Formula; Symmetry; System; Method; Remark; Result; experiment
ilmenite lithium metaniobate; -; Li-site Sn (Sn_Li), substitution level 1/8; r²SCAN+D3(BJ)-ATM; -; "calculated widest gap near the Fermi level 2.297 eV; calculated gap between filled and empty levels 0.355 eV"; undoped LiNbO3 (R3c): band gap 3.76 eV (powder, diffuse reflectance)
Pb3SnSSe3; Pmm2, no. 25; -; r²SCAN0; -; "calculated widest gap near the Fermi level 1.129 eV; calculated gap between filled and empty levels 1.129 eV"; -
CsCuSe4; P212121, no. 19; neutral Ar in an interstitial position (Ar_i), simulation box of 48 atoms; DFT (r2SCAN); -; "calculated widest gap near the Fermi level 1.250 eV; calculated gap between filled and empty levels 1.250 eV"; -
MgBi2O6; P42/mnm, no. 136; Bi-site Ag (Ag_Bi), substitution level 1/8; HISS; -; "calculated widest gap near the Fermi level 2.007 eV; calculated gap between filled and empty levels 2.007 eV"; undoped MgBi2O6 (trirutile, P42/mnm): band gap 1.66 eV (powder, UV-Vis diffuse reflectance)
ordered Cd0.75Zn0.25Se0.75Te0.25; Pm, no. 6; -; DD-PBE0; -; "calculated widest gap near the Fermi level 1.541 eV; calculated gap between filled and empty levels 1.541 eV"; -
Al3BP3As; Pmm2; C substituting for As, 1 in 4; hybrid DFT (HSE06); -; "calculated widest gap near the Fermi level 1.341 eV; calculated gap between filled and empty levels 0.000 eV"; -
BaB2HfO6; R-3; -; DD-RSH-CAM; -; "calculated widest gap near the Fermi level 8.531 eV; calculated gap between filled and empty levels 8.531 eV"; -
Tl2PdFBr3; Amm2, no. 38; Br-site I (I_Br) (site 1 of 2), substitution level 1/12; hybrid DFT (HSE06); doubtful; calculated widest gap near the Fermi level 1.619 eV; -
ZrSe2Cl2; -; two-dimensional crystal; v2-sregTM; -; "calculated widest gap near the Fermi level 1.557 eV; calculated gap between filled and empty levels 1.557 eV"; -
InAlAsSb; Cm; -; hybrid DFT (HSE06); -; "calculated widest gap near the Fermi level 0.719 eV; calculated gap between filled and empty levels 0.719 eV"; -
geikielite (magnesium titanium trioxide); -; Ti-site Cu (Cu_Ti), 25% Cu substitution; hybrid DFT (HSE06); doubtful: the cells may be in different spin or electronic states, so their differences needn't come from the stated change; "calculated widest gap near the Fermi level 2.352 eV; calculated gap between filled and empty levels 0.000 eV; largest spin moment on one atom 0.738 μB"; undoped MgTiO3 (geikielite, R-3): band gap 3.7 eV
ordered Mg0.125Cd0.75Zn0.125S; P-42m, no. 111; -; BEEF-vdW; -; "calculated widest gap near the Fermi level 1.447 eV; calculated gap between filled and empty levels 1.447 eV"; -